Simulation summary

rhombohedral LiH₃N₃C₃Se₃Cl (space group No. 160), at 4 GPa by HSE06+D3 -> V/N 15.4 A^3/atom
monoclinic In₆Al₃GaP₁₀ (space group No. 6), -4.5% equibiaxial strain in (100) by MACE-MPA-0 (machine-learned potential) -> V/N 22.9 A^3/atom
hexagonal SrLa₂Zn₃Ag₃ (space group No. 189) by DFT (r2SCAN) -> V/N 24.6 A^3/atom
tetragonal Zn₄O₃S (space group No. 121) by PET-OMat-S (machine-learned potential) -> V/N 14.0 A^3/atom
Hf3TiBi2As2 (space group P-6m2) by PET-MAD-S 1.6 (machine-learned potential) -> V/N 21.7 A^3/atom
monoclinic In₂GaSb₃ (space group No. 12), C2/m-type ordering by DFT (r2SCAN) -> V/N 26.7 A^3/atom
C3H12AlN (space group R3m), +2.4% biaxial strain in the (11-20) plane by PET-OMat-S+D3(BJ) (machine-learned potential) -> V/N 9.7 A^3/atom
tetragonal MgHg₄S₄Te (space group No. 119) by DFT (r2SCAN) -> V/N 27.1 A^3/atom
cubic americium(IV) oxide (AmO₂) (space group No. 225) by PBEsol+U -> V/N 13.1 A^3/atom; vs measured: volume 12.95 Å³/atom (diffraction)
cubic Sc₂IrZn (space group No. 225) by DFT (LDA) -> V/N 16.2 A^3/atom
tetragonal TaPd₆Al (space group No. 123), +1% strain applied along the [001] axis by DFT-PBEsol -> V/N 14.6 A^3/atom
rhombohedral magnesium carbodiimide (MgCN₂) (space group No. 166), -1.5% equibiaxial strain in (112̄0) by DFT (LDA) -> V/N 10.2 A^3/atom
rock-salt CdTe (space group Fm-3m), +1.5% biaxial strain in the (110) plane by MACE-MPA-0 (machine-learned potential) -> V/N 29.5 A^3/atom; vs measured: unstrained CdTe (F-43m): volume 34.01 Å³/atom (diffraction)
trigonal WTaSi₄C₆ (space group No. 156) by DFT-PBEsol -> V/N 11.4 A^3/atom
Fe5Zn (space group Cmmm) by DFT-PBEsol -> V/N 11.3 A^3/atom
monoclinic Ta₃NbO₁₀ (space group No. 8) by PET-OMat-S+D3(BJ) (machine-learned potential) -> V/N 14.1 A^3/atom